{"formula": "Ag1 K4 Li3 S8 Ti2", "sg": "P1", "xc": "PBEsol", "atomic volume [Å^3/atom]": 24}
{"formula": "Au1 Ca4 Pt1", "sg": "C2/c", "xc": "PBEsol", "atomic volume [Å^3/atom]": 28}
{"formula": "Ce1 In3 Y2", "sg": "P4/mmm", "xc": "r2SCAN", "remark": "doubtful", "atomic volume [Å^3/atom]": 27}
{"formula": "β-tellurium(VI) oxide", "xc": "PBEsol", "atomic volume [Å^3/atom]": 12, "measured": "volume = 11.27 Å³/atom (diffraction)"}